## GaAlN2 (P4/mmm), -0.8% biaxial strain in the (001) plane
SCAN results
V/N: 8.8 A^3/atom

## Zn2Bi (I41/amd)
PET-MAD-S 1.6 (machine-learned potential) results
V/N: 20.2 A^3/atom

## B7N8Sc (Cm), uniaxially strained by +1% along [010]
PBE+D3(BJ) results
V/N: 9.5 A^3/atom

## BrCu2Sb (P3m1)
DFT (LDA) results
V/N: 22.6 A^3/atom

## Te (P3221)
r²SCAN+D3(BJ) results
V/N: 37.4 A^3/atom

## GeO6Si2 (C222), +3.6% biaxial strain parallel to (100)
rigid-ion Morse (force field) results
V/N: 15.4 A^3/atom

## ordered Hf0.5Zr0.25Ti0.25Se2 (I-4)
DFT-PBEsol results
V/N: 22.9 A^3/atom

## Nb2C (P-3m1)
LAK results
V/N: 14.5 A^3/atom

## orthorhombic BaBr2
DFT-PBEsol results
V/N: 32.7 A^3/atom
measured: volume 33.90 Å³/atom (diffraction)

## ordered Sn0.5Si0.5O2 (I41/a)
optB88-vdW results
V/N: 10.3 A^3/atom

## ordered AlSeCl0.5Br0.5 (Pmm2)
PBE+D3(BJ) results
V/N: 22.6 A^3/atom

## AgCo2Pd (P2/m), uniaxially strained by -0.5% along [001]
DFT-PBEsol results
V/N: 13.2 A^3/atom